Formula; Space group; measured; Theory; Remark; Cell volume per atom [Å^3/atom]
tetragonal TlInTe2; I4/mcm; volume 32.38 Å³/atom (diffraction); SCAN; -; 34
rocksalt tantalum monocarbide; -; volume 11.04 Å³/atom (diffraction); PBE0; -; 11
klockmannite copper monoselenide; P63/mmc; volume 19.31 Å³/atom (diffraction); SCAN; -; 20
spinel trinickel tetrasulfide; -; volume 15.10 Å³/atom (diffraction); MS2; -; 15
nickel orthotellurate (Ni3TeO6); R3; volume 10.34 Å³/atom (diffraction); r2SCANh; -; 10
cubic Laves phase ScCo2; -; volume 13.63 Å³/atom (diffraction); GGA-PBE; -; 14
lithium nitrate (LiNO3); R-3c; -; vdW-DF-cx; -; 10
CsCdInTe3; C2/c; volume 39.58 Å³/atom (293 K, diffraction); HSE; it relaxed far from the starting structure; 43
cubic Laves phase LaRu2; -; volume 19.49 Å³/atom (diffraction); MACE-MPA-0 (a learned potential that was trained on PBE), at its own relaxed structure and not DFT's; -; 19
CsInCl3; I4/m; -; revTPSS; -; 33
Yb2Ni12P7; P-6; volume 12.36 Å³/atom (diffraction); revPBE+D3; -; 12
CdI2-type MgI2; P-3m1; volume 34.18 Å³/atom (150 K, diffraction); revPBE; it relaxed far from the starting structure; 50
B6O; R-3m; volume 7.34 Å³/atom (diffraction); rVV10; -; 7
palladium ditelluride (PdTe2); P-3m1; volume 23.90 Å³/atom (113 K, diffraction); vdW-DF2; -; 29
α-yttrium trialuminide; -; -; DFT-LDA; -; 19
YCu; Pm-3m; -; MACE-MPA-0 (a learned potential that was trained on PBE), at its own relaxed structure and not DFT's; -; 21
neodymium ditelluride (NdTe2); P4/nmm; volume 29.30 Å³/atom (diffraction); revTPSS; -; 30
rhombohedral gallium trifluoride; -; volume 11.77 Å³/atom (293 K, diffraction); PET-MAD (a learned potential that was trained on r2SCAN), at its own relaxed structure and not DFT's; -; 11
bixbyite In2O3; Ia-3; volume 12.94 Å³/atom (diffraction); GGA-PBE; -; 14
skutterudite CeOs4P12; -; -; BEEF-vdW; -; 16
antifluorite lithium selenide; -; volume 18.05 Å³/atom (diffraction); RPBE; -; 19
sillenite-type bismuth silicon oxide; -; volume 15.63 Å³/atom (diffraction); PBE0; -; 16
lithium azide (LiN3); C2/m; -; PBE0; -; 11
CrAs; Pnma; volume 15.57 Å³/atom (diffraction); HSEsol; -; 16